{"compound": "Cs2KNaOI2", "space_group": "Immm", "method": "MACE-MPA-0 (machine-learned potential)", "atomic volume [Å³ per atom]": 38.1}
{"compound": "AlMgNi2", "space_group": "P63/mmc", "method": "rev-vdW-DF2", "atomic volume [Å³ per atom]": 13.9}
{"compound": "w-AsB", "system": "uniaxial [0001] strain of -1.5%", "method": "r²SCAN", "atomic volume [Å³ per atom]": 13.5, "experimental value": "unstrained AsB (F-43m): volume 13.63 Å³/atom (diffraction)"}
{"compound": "Al3Cu2La", "space_group": "P6/mmm", "method": "r²SCAN", "atomic volume [Å³ per atom]": 17.6}
{"compound": "Al2AsGa2N2P", "space_group": "Fmm2", "method": "r²SCAN", "atomic volume [Å³ per atom]": 15.6}
{"compound": "B2La2N2NiPt", "space_group": "P-4m2", "method": "SevenNet-0 (machine-learned potential)", "atomic volume [Å³ per atom]": 13.8}
{"compound": "In2Ni", "space_group": "Fm-3m", "method": "TM", "atomic volume [Å³ per atom]": 19.1}
{"compound": "H6Li2O6Pt", "space_group": "P-3", "system": "(0001) biaxial strain, ε = -2.25%", "method": "BEEF-vdW", "atomic volume [Å³ per atom]": 7.9}
{"compound": "GaTi5", "space_group": "Cmmm", "system": "uniaxial [001] strain of +1%", "method": "r²SCAN", "atomic volume [Å³ per atom]": 16.6}
{"compound": "Mg3SeTe3Zn", "space_group": "Cm", "system": "(100) biaxial strain, ε = +1.5%", "method": "PET-OMAD-S (machine-learned potential)", "atomic volume [Å³ per atom]": 30.7}
{"compound": "P2W", "space_group": "C2/m", "system": "(100) biaxial strain, ε = -3%", "method": "HSE06", "atomic volume [Å³ per atom]": 13.8, "experimental value": "unstrained P2W (C2/m): volume 14.60 Å³/atom (diffraction)"}
{"compound": "Ca4Ga3LiN6", "space_group": "Im-3m", "method": "SCAN+rVV10", "atomic volume [Å³ per atom]": 15.9}
{"compound": "CuLaY", "space_group": "Cmcm", "method": "WC", "atomic volume [Å³ per atom]": 25.9}
{"compound": "GeHf4S4Si3", "space_group": "I-42m", "method": "rVV10", "atomic volume [Å³ per atom]": 17.3}
{"compound": "Cd5Se4Te", "space_group": "R3m", "method": "PET-OMat-S (machine-learned potential)", "atomic volume [Å³ per atom]": 31.1}
{"compound": "beta-N4Si3", "system": "under 6 GPa pressure", "method": "PET-MAD-S 1.6 (machine-learned potential)", "atomic volume [Å³ per atom]": 10.1, "experimental value": "N4Si3 (P63/m) at ambient pressure: volume 10.39 Å³/atom (200 K, diffraction)"}
{"compound": "CaMgAsCl", "space_group": "R-3m", "system": "at 3 GPa", "method": "LDA", "atomic volume [Å³ per atom]": 21.5}
{"compound": "RbTl2NbSe4", "space_group": "I-42m", "method": "TPSS", "atomic volume [Å³ per atom]": 33.5}
{"compound": "HgMgTe2", "space_group": "P-4m2", "system": "(001) biaxial strain, ε = +0.5%", "method": "HSE06", "atomic volume [Å³ per atom]": 34.6}
{"compound": "Bi2KNaSn2", "space_group": "P4mm", "method": "r²SCAN", "atomic volume [Å³ per atom]": 37.6}
{"compound": "PdTeY2", "space_group": "R-3m", "method": "r²SCAN+SOC", "atomic volume [Å³ per atom]": 27.1}
{"compound": "Te5Tl2", "space_group": "I4/m", "method": "GGA-PBEsol", "atomic volume [Å³ per atom]": 33.6}
{"compound": "GePbSTe", "space_group": "Cm", "method": "r²SCAN", "atomic volume [Å³ per atom]": 28.2}
{"compound": "Sr4Sn4As3P", "space_group": "Cm", "method": "GGA-PBEsol", "atomic volume [Å³ per atom]": 27.8}
{"compound": "AgClSSr", "space_group": "P4/nmm", "system": "uniaxial [001] strain of -1.2%", "method": "r²SCAN+D3(BJ)-ATM", "atomic volume [Å³ per atom]": 22.6}
{"compound": "LiNbO3-type O3SnZn", "system": "(11-20) biaxial strain, ε = +1%", "method": "GGA-PBEsol", "atomic volume [Å³ per atom]": 11.4}
{"compound": "Ag2BaS2", "space_group": "I4/mmm", "method": "PET-OMAD-S (machine-learned potential)", "atomic volume [Å³ per atom]": 21.7, "experimental value": "Ag2BaS2 (P-3m1): volume 23.97 Å³/atom (diffraction)"}
{"compound": "Ta2Pd5RuSi4", "space_group": "I4/mmm", "method": "GGA-PBEsol", "atomic volume [Å³ per atom]": 14.1}
{"compound": "K2SnHfSe4", "space_group": "P2/m", "method": "SOGGA", "atomic volume [Å³ per atom]": 27.0}
{"compound": "Ba2O6SnZr", "space_group": "Fm-3m", "system": "under 4 GPa pressure", "method": "HSE06", "atomic volume [Å³ per atom]": 14.0}
{"compound": "Ge2Sc2Se5", "space_group": "R3m", "method": "rVV10", "atomic volume [Å³ per atom]": 24.9}
{"compound": "AtIPb", "space_group": "Cm", "method": "rVV10", "atomic volume [Å³ per atom]": 44.0}